Calculated properties

Task: estimate the DFT-HSE06 result for Ba2RuH6 (Fm-3m).
Answer: theoretical electronic band gap 3.2 eV

Task: estimate the DFT-HSE06 result for Cu2In2SiS6 (Cc, no. 9).
Answer: theoretical electronic band gap 1.8 eV

Task: estimate the DFT-HSE06 result for SrAlSnTaO6 (R3m, no. 160).
Answer: theoretical electronic band gap 3.4 eV

Q: What does DFT-r2SCAN give for PbHf(BO3)2 (R-3, no. 148)?
A: The theoretical electronic band gap is 4.7 eV.

Q: What does DFT-HSE06 give for PbAl2S4 (Cccm, no. 66)?
A: The theoretical electronic band gap is 3.5 eV.

Task: estimate the G0W0 with spin-orbit coupling result for Y(CO3)Cl (P-6m2, no. 187).
Answer: theoretical electronic band gap 8.0 eV

Task: estimate the an optimally tuned hybrid with spin-orbit coupling result for Sr2MgWO6 (strontium magnesium tungstate) (Fm-3m, no. 225).
Answer: theoretical electronic band gap 5.1 eV
Experimentally, Sr2MgWO6 (I4/m) has an optical gap of 3.6 eV (onset of absorption, approximate).

Task: estimate the DD-r2SCANH with spin-orbit coupling result for antiperovskite Mg3AsN (Pm-3m).
Answer: theoretical electronic band gap 2.5 eV

Q: What does DFT-HSE06 give for Se5S (P2/c)?
A: The theoretical electronic band gap is 0.9 eV.

Task: estimate the DFT-HSE06 result for elpasolite Rb2NaYF6.
Answer: theoretical electronic band gap 8.7 eV

Q: What does DFT-r2SCAN give for ThNi2Si2 (I4/mmm)?
A: The theoretical electronic band gap is 0.0 eV.

Q: What does DFT-PBE give for CaPt4Si4 (I4/m, no. 87)?
A: The theoretical electronic band gap is 0.0 eV.

Q: What does DFT-HSE06 give for TlGe2IBr4 (I4/mcm, no. 140)?
A: The theoretical electronic band gap is 2.1 eV.

Q: What does DFT-HSE06 give for Pb2Pt3Se6 (P3m1)?
A: The theoretical electronic band gap is 0.6 eV.

Task: estimate the r2SCAN+rVV10 result for KNaAl2S4 (I-4).
Answer: theoretical electronic band gap 4.1 eV

Q: What does DFT-r2SCAN give for Li3Hg3Nb2O4 (P-3m1, no. 164)?
A: The theoretical electronic band gap is 0.0 eV.

Task: estimate the DFT-HSE06 result for SrZnSi (P63/mmc).
Answer: theoretical electronic band gap 0.0 eV

Q: What does DFT-HSE06 give for α-lithium gallium oxide?
A: The theoretical electronic band gap is 5.9 eV.
When LiGaO2 (orthorhombic, Pna21) is measured, the band gap is 5.6 eV.

Q: What does DFT-HSE06 give for Tl4TiS4 (P21/c, no. 14)?
A: The theoretical electronic band gap is 3.0 eV.

Task: estimate the DFT-r2SCAN result for Rh2SiP (P21/m, no. 11).
Answer: theoretical electronic band gap 0.0 eV

Q: What does DFT-HSE06 give for K2MgSnSe4 (I-42m, no. 121)?
A: The theoretical electronic band gap is 2.9 eV.

Task: estimate the DFT-HSE06 result for NaSbO2 (sodium metaantimonite) (C2/c, no. 15).
Answer: theoretical electronic band gap 2.6 eV

Q: What does G0W0 with spin-orbit coupling give for RbIrPbH6 (P3m1, no. 156)?
A: The theoretical electronic band gap is 3.2 eV.

Task: estimate the DD-r2SCANH with spin-orbit coupling result for sulvanite Cu3VS4 (P-43m, no. 215).
Answer: theoretical electronic band gap 2.1 eV
When it is measured, the band gap is 1.55 eV (powder, optical spectroscopy).